trigonal SrMoF6 (P312, trigonal) by LDA → maximum local spin moment 1.583 μ_B
triclinic MnScAlS2Se2 (P1, triclinic) by TPSS → maximum local spin moment 4.272 μ_B
trigonal K2BaMnBr6 (P-3m1, trigonal) by SCAN+rVV10 → maximum local spin moment 4.513 μ_B
monoclinic NiSc2S4 (C2/m, monoclinic) by LDA (remark: not the ground state) → maximum local spin moment 1.165 μ_B
cubic tetracobalt nitride (Co4N) (Pm-3m, cubic) by HSE06 → maximum local spin moment 1.876 μ_B; vs experimental value: Co4N (Pm-3m): ordered moment 1.48 μB (film, for Co, 300 K, XMCD)
monoclinic CuNiGe3O8 (Cm, monoclinic), -0.75% (100) biaxial strain by vdW-DF-C09 → maximum local spin moment 1.538 μ_B
MgSc3Co2 (P4/mmm) by WC → maximum local spin moment 0.592 μ_B
rhombohedral MgCr2SnO6 (R3, rhombohedral) by TASK → maximum local spin moment 3.095 μ_B
monoclinic VSeBr (P21/m, monoclinic), at p = 4 GPa by revTPSS → maximum local spin moment 1.911 μ_B
trigonal MnHgS2 (P3m1, trigonal) by HISS → maximum local spin moment 4.580 μ_B
Ba2V2Se2OF2 (I4/mmm) by LDA+U (remark: not the ground state) → maximum local spin moment 2.559 μ_B
cubic In2MnZnF6 (Fm-3m, cubic), +2% (110) biaxial strain by HSE06 → maximum local spin moment 4.489 μ_B, E_strain 3.600 meV/atom, average in-plane stress (tensile positive) 1.896 GPa
trigonal MoHgInF6 (P312, trigonal) by LDA (remark: doubtful: it relaxed to a cell whose proportions differ from the given one's by over 8%) → maximum local spin moment 0.850 μ_B
rhombohedral nickel metasilicate (NiSiO3) (R-3, rhombohedral), uniaxially strained by -2.25% along [0001], zero transverse strain by r2SCAN → maximum local spin moment 1.675 μ_B, E_strain 5.607 meV/atom, σ (uniaxial, tension positive) -9.316 GPa
Cs3CuF6 (P-1), at 6 GPa by r²SCAN+D3(BJ)-ATM → maximum local spin moment 1.228 μ_B
orthorhombic copper germanate (Pmma, orthorhombic), +1% (001) biaxial strain by MGGAC (remark: not the ground state) → maximum local spin moment 0.736 μ_B